Calculated properties

We ran r2SCAN on Cu1 Sc1 Ti1 in P4/nmm and found that its cell volume per atom is 17 A^3/atom.
When Ni3 Pt4 Ta2 in C2/m is calculated with r2SCAN, the cell volume per atom is 14 A^3/atom.
When HfPt3Al in C2/m is calculated with r2SCAN, the cell volume per atom is 16 A^3/atom.
When CaLaAg4 in F-43m is calculated with r2SCAN, the cell volume per atom is 23 A^3/atom.
We ran r2SCAN on Cu2 Pd9 Ti1 in P4/mmm and found that its cell volume per atom is 14 A^3/atom.
When Co1 F6 Tl2 in C2/m is calculated with r2SCAN+U, the cell volume per atom is 14 A^3/atom.
We ran r2SCAN on NiAs-type MnSe and found that its cell volume per atom is 20 A^3/atom. In the lab, MnSe (P63mc) shows a volume of 24.70 Å³/atom (diffraction).
We ran r2SCAN+rVV10 on Cl6 In1 Rb1 Sr1 in P3̄1c and found that its cell volume per atom is 33 A^3/atom.
When Bi3 O10 P2 in P1̄ is calculated with r2SCAN, the cell volume per atom is 13 A^3/atom.
We ran r2SCAN+rVV10 on Bi3 Mg1 Pd4 Sr2 in P4̄m2 and found that its cell volume per atom is 24 A^3/atom.
When In2 Po4 Ra1 in I422 is calculated with r2SCAN+rVV10, the cell volume per atom is 41 A^3/atom.
We ran r2SCAN on Ca2 Ir2 P1 in C2/c and found that its cell volume per atom is 20 A^3/atom.